First-principles data

SCAN predicts that AlGa2N3 (P3m1) (P3m1 ordered phase, 33% dissimilar pairs) has a calculated electronic band gap of 3.01 eV. Experiment gives AlGa2N3 (alloy, P63mc) a band gap of 4.09 eV (film, photoluminescence peak).

LDA gives Pb2SrIrO6 (Fm-3m) (at 3 GPa) a calculated electronic band gap of 0.00 eV.